{"formula": "CuAu5As", "sg": "#123", "xc": "DFT (PBEsol)", "formation energy from the elements [eV atom⁻¹]": 0.1}
{"formula": "ThMo6Se8", "sg": "#148", "xc": "r²SCAN+rVV10", "formation energy from the elements [eV atom⁻¹]": -0.9}
{"formula": "AlB2-type chromium diboride", "xc": "r2SCAN meta-GGA", "formation energy from the elements [eV atom⁻¹]": -0.4, "observed": "formation enthalpy -119 kJ/mol (at 298 K, by solute-solvent drop calorimetry)"}
{"formula": "Cr4C3", "sg": "#12", "xc": "r2SCAN meta-GGA", "formation energy from the elements [eV atom⁻¹]": 0.0}
{"formula": "Sb4Te", "sg": "#166", "xc": "r²SCAN+D4", "formation energy from the elements [eV atom⁻¹]": 0.0}
{"formula": "TiGe", "sg": "#62", "xc": "r2SCAN meta-GGA", "formation energy from the elements [eV atom⁻¹]": -0.6}
{"formula": "WPt7", "sg": "#225", "xc": "r2SCAN meta-GGA", "formation energy from the elements [eV atom⁻¹]": -0.1}
{"formula": "NdInO3 (neodymium indate)", "sg": "#62", "xc": "r2SCAN meta-GGA", "formation energy from the elements [eV atom⁻¹]": -2.8}
{"formula": "Au4Ti3O8", "sg": "R-3m", "xc": "r2SCAN meta-GGA", "formation energy from the elements [eV atom⁻¹]": -1.9}
{"formula": "TaNi", "sg": "#51", "xc": "r2SCAN meta-GGA", "formation energy from the elements [eV atom⁻¹]": -0.1}
{"formula": "FeSn2(CN)6", "sg": "#147", "xc": "r²SCAN+rVV10", "formation energy from the elements [eV atom⁻¹]": 0.2}
{"formula": "Ag6NbP5N12", "sg": "#7", "xc": "r²SCANh", "formation energy from the elements [eV atom⁻¹]": -0.2}
{"formula": "ThPd5Ga2", "sg": "#139", "xc": "r2SCAN meta-GGA", "formation energy from the elements [eV atom⁻¹]": -0.8}
{"formula": "IrCu3", "sg": "Pmmn", "xc": "r2SCAN meta-GGA", "formation energy from the elements [eV atom⁻¹]": 0.1}
{"formula": "K8Tl3Nb2O6F9", "sg": "#139", "xc": "r2SCAN meta-GGA", "formation energy from the elements [eV atom⁻¹]": -2.6}
{"formula": "Rb2Ba22Si8O39", "sg": "#83", "xc": "r2SCAN meta-GGA", "formation energy from the elements [eV atom⁻¹]": -3.1}
{"formula": "Ni14Pd2B", "sg": "#139", "xc": "r2SCAN meta-GGA", "formation energy from the elements [eV atom⁻¹]": 0.0}
{"formula": "NaB3O5 (sodium triborate)", "sg": "#33", "xc": "r²SCAN+rVV10", "formation energy from the elements [eV atom⁻¹]": -2.6, "observed": "NaB3O5 (monoclinic, P21/c): formation enthalpy -2299.1 kJ/mol (298 K)"}
{"formula": "TiGeO4", "sg": "#119", "xc": "r2SCAN meta-GGA", "formation energy from the elements [eV atom⁻¹]": -2.5}
{"formula": "IrS2 (iridium disulfide)", "sg": "#2", "xc": "r2SCAN meta-GGA", "formation energy from the elements [eV atom⁻¹]": -0.4, "observed": "IrS2 (Pnma): formation enthalpy -133.1 kJ/mol, or -0.4598 eV/atom (298.15 K)"}
{"formula": "Hf4PbB7", "sg": "#187", "xc": "r2SCAN meta-GGA", "formation energy from the elements [eV atom⁻¹]": -0.9}
{"formula": "W11TeO36", "sg": "#99", "xc": "HSE06 hybrid DFT", "formation energy from the elements [eV atom⁻¹]": -2.0}
{"formula": "Mo3Ni20B6", "sg": "C2/m", "xc": "r2SCAN meta-GGA", "formation energy from the elements [eV atom⁻¹]": -0.2}
{"formula": "LiRuGaSn", "sg": "#216", "xc": "r2SCAN meta-GGA", "formation energy from the elements [eV atom⁻¹]": -0.2}